First-principles data

[LDA] As3In5Sb2 (I-4m2): calculated band gap = 0.00 eV; vs experiment: InAs0.6Sb0.4 (random alloy without CuPt ordering, F-43m): band gap = 0.12 eV (film, 13 K, photoluminescence)
[PBEsol] Mg2AgSn2 (I41/amd), (001) surface, 15.7 Å film: calculated band gap = 0.00 eV
[LDA] 4H-tin(IV) sulfide (P63mc), 2D sheet, 3 layers: calculated band gap = 1.26 eV; vs experiment: bulk SnS2 (4-layer polytype, P63mc): band gap = 2.22 eV (optical absorption)
[PBE] N3TiVW (Amm2), (010) facet, 8.5 Å film: calculated band gap = 0.00 eV
[PBEsol] PbCd4S5 (C2/m), (010) surface, 7.8 Å film: calculated band gap = 0.81 eV
[PBEsol] TiMoCoAu (P4mm), (110) surface, 9.0 Å film: calculated band gap = 0.00 eV
[LDA] MoN2Ti2V (Imm2), (100) facet, 8.0 Å film: calculated band gap = 0.00 eV
[r2SCAN] FeSbV (F-43m): calculated band gap = 0.60 eV
[LDA] Cu2InAlO4 (P-3m1), (10-10) surface, 13.3 Å film: calculated band gap = 0.33 eV
[PBE] InGa3O6 (R3): calculated band gap = 2.45 eV; vs experiment: (In0.25Ga0.75)2O3 (alloy): band gap = 4.55 eV (film)
[PBEsol] BaHg (Pm-3m): calculated band gap = 0.00 eV; vs experiment: band gap = 0 eV (CsCl type, a metal, no gap)
[PBE] disodium selenide, (110) slab, about 10 Å thick, with Li for the outermost Na: calculated band gap = 2.27 eV